DFT results

DFT (PBEsol) run on PbS (space group Fm-3m), on the lattice of PbSe finished: polycrystalline Poisson's ratio ν (Hill average) = 0.212, longitudinal wave velocity of the polycrystalline aggregate = 3.263 km s⁻¹, polycrystalline transverse sound velocity = 1.973 km s⁻¹, Debye temperature ΘD from the average sound velocity = 212.7 K; vs experiment: unstrained PbS (Fm-3m): Poisson's ratio 0.267 (isotropic-solid value), longitudinal speed of sound 3.65 km/s (from the elastic moduli and density), Debye temperature 228 K; unstrained PbS (cubic, Fm-3m): transverse speed of sound 1840 m/s, or 1.84 km/s (298 K)
GFN1-xTB (tight binding) run on PbSi7C8 (space group P3m1, trigonal), ε_[0001] = +1.5%, uniaxial finished: energy difference ΔE with respect to the unstrained lattice = 3.164 meV per atom, uniaxial normal stress (compression negative) = 5.642 GPa
revTPSS run on Al4SiO8 (space group C2/m, monoclinic), external pressure of 1.5 GPa finished: reciprocal of the direction-averaged inverse hole effective mass = 5.123 mₑ
GFN1-xTB (tight binding) run on cobalt nickel silicide CoNiSi2 (space group Pmc2_1, orthorhombic), -2.4% (001) biaxial strain finished: cell volume per atom = 12.7 Å^3/atom